DFT results

With DFT-HSE06, we obtain for Co3Ni2 (P4/mmm) (+1.5% biaxial strain in the (110) plane) a calculated bandgap of 0.0 eV. With DFT-HSE06, we obtain for Co2Si3W (P-4m2) (+1.6% biaxial strain in the (001) plane, other dimensions held) a calculated bandgap of 0.7 eV. In experiments on unstrained IrSn4 (I41/acd), the band gap is 0 eV (a metal, no gap). Calculations on IrSn4 (Ccce) (-3.6% biaxial strain in the (010) plane, other dimensions held) with DFT-r2SCAN yield a calculated bandgap of 0.0 eV. Calculations on dimorphite (As4S3) (+1% biaxial strain in the (001) plane) with SCAN yield a calculated bandgap of 2.3 eV. Calculations on Pb4SSn2Te5 (P3m1) with TASK yield a calculated bandgap of 1.0 eV. With DFT-PBEsol, we obtain for CdPb7Te8 (R3m) (on the lattice of CdHg7Te8) a calculated bandgap of 0.0 eV. Calculations on Al3CoCu8Ti4 (P4/mmm) (+1.6% biaxial strain in the (001) plane, other dimensions held) with DFT-HSE06 yield a calculated bandgap of 0.0 eV. With DFT-HSE06, we obtain for Pt4S3SeTe4 (P3m1) a calculated bandgap of 0.0 eV. With DFT-r2SCAN, we obtain for Cs2PtF6 (Fm-3m) (on the lattice of Cs2NiF6) a calculated bandgap of 3.3 eV. With BLYP, we obtain for CoN (F-43m) (-2% biaxial strain in the (110) plane) a calculated bandgap of 0.0 eV. With mBEEF, we obtain for Cl5Hf2O (I4/mmm) (+2% biaxial strain in the (001) plane) a calculated bandgap of 0.0 eV. Calculations on BGa4P5 (R3m) (at 9 GPa) with DFT-HSE06 yield a calculated bandgap of 1.5 eV. With DFT-r2SCAN, we obtain for FePt2Zn (P4/mmm) a calculated bandgap of 0.0 eV. Calculations on GeHgLi2S3Se (Cc) with DFT-HSE06 yield a calculated bandgap of 2.4 eV. With DFT-PBEsol, we obtain for Ni3Pt (P63/mmc) a calculated bandgap of 0.0 eV. Calculations on Al6Ga2Mn (P-62m) (+1% uniaxial strain along [0001]) with DFT-r2SCAN yield a calculated bandgap of 0.0 eV. Calculations on Cl6InLu (C2/c) with HSE06+D3 yield a calculated bandgap of 5.3 eV. With rSCAN, we obtain for Ga4Al2AsSb5 (C2) (+1% biaxial strain in the (001) plane, other dimensions held) a calculated bandgap of 0.6 eV. With DFT-PBEsol, we obtain for Co2Ni2PdPt5 (P2/m) (+2% uniaxial strain along [100], other dimensions held) a calculated bandgap of 0.0 eV. Calculations on C9H5N (P-1) (+1.5% biaxial strain in the (001) plane) with rVV10 yield a calculated bandgap of 2.8 eV. Calculations on Pb4S3Se2Zn (I4mm) with DFT-HSE06 yield a calculated bandgap of 0.9 eV. Calculations on Ru2Y3Zn4 (C2/m) (+1% biaxial strain in the (001) plane) with DFT-HSE06 yield a calculated bandgap of 0.0 eV. With mBEEF, we obtain for TiInF6 (R-3) a calculated bandgap of 0.0 eV. With OFR2, we obtain for CaGe2Rh3 (P6/mmm) (-1% uniaxial strain along [0001]) a calculated bandgap of 0.0 eV. With HSE06+D3(BJ), we obtain for GeSe3Ti (R-3) (remark: doubtful: a missing or small moment may come from starting with too little spin, or none) a calculated bandgap of 0.0 eV. Calculations on HNZr (P4/nmm) with DFT-r2SCAN yield a calculated bandgap of 0.5 eV. With DFT-r2SCAN, we obtain for B4BiAsSb2 (Amm2) (+0.8% biaxial strain in the (001) plane) a calculated bandgap of 0.5 eV. With DFT-HSE06, we obtain for Fe2Ge3Nb2Sc2Si (Cm) (+0.75% biaxial strain in the (100) plane) a calculated bandgap of 0.0 eV. With r2SCAN-L, we obtain for Pb3Si13 (R3m) a calculated bandgap of 0.0 eV. With BEEF-vdW, we obtain for Co3Pt (I4/mmm) (-4.5% uniaxial strain along [001]) a calculated bandgap of 0.0 eV. With DFT-r2SCAN, we obtain for B2O6PbZr (R-3) (at 4 GPa) a calculated bandgap of 4.4 eV. Calculations on C2I6SiY6 (C2/m) with HSE06+D3(BJ) yield a calculated bandgap of 1.0 eV.